First-principles data

Compound, Space group, Case, Method, Remark, Result, measured
TiTa2SiC4, P3m1, +2% biaxial strain in the (10-10) plane, MACE-MPA-0 (machine-learned potential), -, volume 13.1 Å³/atom, -
Ag2Se3, Immm, -, MACE-MPA-0 (machine-learned potential), -, volume 23.0 Å³/atom, -
W, Cccm, -, r²SCAN+SOC, -, volume 16.3 Å³/atom, "W (Im-3m): volume 15.85 Å³/atom (298 K, diffraction)"
MgRh2CoC, P4/mmm, -, r²SCAN, -, aggregate shear-wave velocity VS 3.541 km s⁻¹; Debye temperature from elastic constants 508.2 K, -
Sn6PdCu, R-3, -, r²SCAN, -, volume 23.9 Å³/atom, -
Al7P3AsSb3, Imm2, -, PBEsol, -, average DOS within approximately ±0.4 eV of the Fermi level 0.355 states/eV per atom, -
Al4Rh4Ir4CdSc3, P-43m, -, SevenNet-0 (machine-learned potential), without LO-TO splitting, top zone-centre optical mode 304 cm⁻¹, -
Al3CuCo3, R3m, -1.5% uniaxial strain along [0001], PBEsol, doubtful, unit-cell edge length a 2.664 angstrom; lattice parameter c 41.66 angstrom; D_calc 6.253 g cm⁻³; mean distance to the closest neighbouring atom 2.437 angstrom; shortest Co–X distance (X in the first shell) 2.380 angstrom; d_max from Co to its first coordination shell 2.664 angstrom, -